Calculated properties

PBE0 gives NiAs-type MnSe (P63/mmc) (+2% biaxial strain in the (0001) plane, other dimensions held) a computed smallest direct gap of 3.182 eV and a largest spin moment on one atom of 4.446 μB. Measurements on MnSe (F-43m) find a band gap of 3.4 eV (film).
rev-vdW-DF2 gives Br<sub>2</sub>Cu<sub>2</sub>Se (Pmmm, #47) an energy of formation of -0.26 eV per atom.
LAK gives ZnSiN2 (P3m1) (+0.75% biaxial strain in the (0001) plane) an energy relative to the unstrained cell of 1.193 meV/atom and a mean in-plane stress, positive in tension of 3.178 GPa.
LDA predicts that the gallium aluminum oxide GaAlO<sub>3</sub> (R-3, #148) has a computed band gap of 4.02 eV. As measured, GaAlO3 (alloy, R-3c) has a band gap of 6.45 eV (film, XPS energy-loss onset).
PBE gives a sheet of Ge<sub>2</sub>S<sub>3</sub>Se (lattice fixed to that of Sn<sub>2</sub>S<sub>3</sub>Se) a computed smallest direct gap of 0.740 eV.
PET-OMat-S (machine-learned potential) predicts that the cesium lead cadmium bromide Cs<sub>2</sub>PbCdBr<sub>6</sub> (P4/mmm, #123) has a shear modulus (Hill average) of 8.58 GPa, a Young's modulus (Hill average) of 22.52 GPa, an elastic constant C11 of 41.59 GPa, an elastic constant C12 of 8.24 GPa, an elastic constant C13 of 9.70 GPa and an elastic constant C33 of 41.88 GPa.
r²SCAN predicts that HfV4C3 (P63/mmc) (at 5 GPa) has a density of states within about 0.4 eV of the Fermi level of 0.641 states/eV per atom.
PBEsol predicts that GaAl6As5Sb2 (R3m) has a volume of 24.6 Å³ per atom.
PBEsol predicts that FeSi-type OsSi (P213) has a computed smallest direct gap of 0.557 eV. Experimentally, it has a band gap of 0.34 eV (cubic).
WC gives ZrO2 (P42/nmc) a computed smallest direct gap of 4.127 eV. Experiment gives ZrO2 (tetragonal, P42/nmc) a smallest direct gap of 5.87 eV (film, nanostructure, 5 nm layers in Al2O3 nanolaminate, Al2O3 absorption subtracted, optical transmission and reflection).
PBEsol predicts that Al8NAs4Sb3 (P3m1) has a volume of 23.5 Å³ per atom.
LDA predicts that zinc-blende BP has a computed smallest direct gap of 3.437 eV. In the lab, BP (F-43m) shows a smallest direct gap of 4.25 eV (film, photo- and electroreflectance).